Calculated properties

Formula & Symmetry & Case & Method & Remark & Result & measured \\
\hline
HfSeTe & - & sheet, +3% biaxial strain in its plane & r2SCAN & doubtful & electron affinity 4.60 eV & - \\
rhodium disulfide & Pnnm, #58 & - & SevenNet-l3i5 (machine-learned potential) & - & mean atomic volume 16.5 Å³/atom & RhS2 (Pa-3): volume = 14.40 Å³/atom (diffraction) \\
W₃MoSe₄Te₄ & Pm, #6 & ε_[100] = -1.2%, uniaxial & LDA & doubtful & hole effective mass (harmonic mean over directions) 1.259 m₀ & - \\
Ga₂Al₂P₃As & Amm2, #38 & ε_[010] = +1.2%, uniaxial & LDA & - & mean atomic volume 20.6 Å³/atom & - \\
L12 Fe₃Ni & Pm3̄m, #221 & - & PBE & doubtful: the cell is unstable against strain in DFT & c11 146.4 GPa; c12 166.7 GPa; c44 64.59 GPa & - \\
ZrGa2-type TiAl₂ & - & - & RPBE & - & electronic DOS in a window of about ±0.2 eV centered on the Fermi energy 0.446 states/eV per atom & - \\
gallium(III) telluride & Cc, #9 & - & LAK & - & computed minimum vertical band gap 1.216 eV & - \\
beta-silicon nitride & - & +1.5% uniaxial deformation along [0001], cell otherwise fixed & PBE+D3 & - & hole effective mass (harmonic mean over directions) 0.974 m₀ & - \\
beta-tin nitride & P6₃/m, #176 & - & MACE-MPA-0 (machine-learned potential) & - & arithmetic mean of the Voigt and Reuss shear moduli 36.59 GPa; Young's modulus E in the Hill approximation 100.2 GPa; c11 178.0 GPa; c12 103.2 GPa; c13 92.98 GPa; c33 223.6 GPa & Sn3N4 (γ, spinel, Fd-3m): shear modulus = 64 GPa (nanoindentation) \\
InAlPSb & R3m, #160 & at 3 GPa & r2SCAN & - & c33 134.4 GPa; c44 27.76 GPa; Poisson's ratio from the Hill-averaged bulk and shear moduli 0.305; polycrystalline longitudinal sound velocity 5.017 km s⁻¹; transverse sound velocity v_t of the polycrystalline aggregate 2.656 km s⁻¹; elastic Debye temperature θ_D 297.3 K & - \\
Zr₅TiN₆ & C2/m, #12 & - & r2SCAN & - & electronic DOS in a window of about ±0.4 eV centered on the Fermi energy 0.353 states/eV per atom & - \\
nickel germanide & Pm3̄m, #221 & - & PBE & without LO-TO splitting & highest phonon wavenumber at q = 0 (without LO–TO splitting) 135 cm^-1 & - \\